Simulation summary

crystal  space group  system  theory  volume [Å³ per atom]  observed
cubic Ag3LiO2  Pn-3m, #224  -  DFT-r2SCAN  14  Ag3LiO2 (Ibam): volume = 14.10 Å³/atom (diffraction)
tetragonal SiC  P42/mnm, #136  -2% uniaxial strain along [100]  Tersoff (force field)  10  unstrained SiC (24-layer polytype, R3m): volume = 10.37 Å³/atom (diffraction)
half-Heusler CoTiAs  -  at 4 GPa  DFT (LDA)  14  -
orthorhombic SrRa2Se3  Immm, #71  -  DFT-PBEsol  36  -
rhombohedral Sn7S2SeTe4  R3m, #160  -  PET-MAD-S 1.6 (machine-learned potential)  30  -
TaZrV2N4  Pmm2  -  MACE-MPA-0 (machine-learned potential)  10  -
tetragonal BiSnCu2Au2  I4mm, #107  -  DFT-r2SCAN  19  -
hexagonal GaV4AgC2  P-6m2, #187  -  PET-OMAD-S (machine-learned potential)  12  -
rhombohedral HfBi2SrO6  R3, #146  at 9 GPa  DFT-r2SCAN  14  -
tetragonal ZnSrMgN2  I4mm, #107  -  DFT-PBEsol  16  -
tetragonal Pt2Ti2Ca  I4/mmm, #139  -  MS-B86bl  20  -
monoclinic ZrS3  P21/m, #11  +1.5% uniaxial strain along [100]  MACE-MPA-0+D3(BJ) (machine-learned potential)  21  -
TaNbAsBi  Pc  -  HISS  20  -
tetragonal GaAu2Y3  P4/mmm, #123  -0.75% uniaxial strain along [100]  DFT-HSE06  23  -
orthorhombic GaCa2Ge  Amm2, #38  -  DFT-PBEsol  25  -
cubic GaTi3C  Pm-3m, #221  -  DFT (LDA)  14  -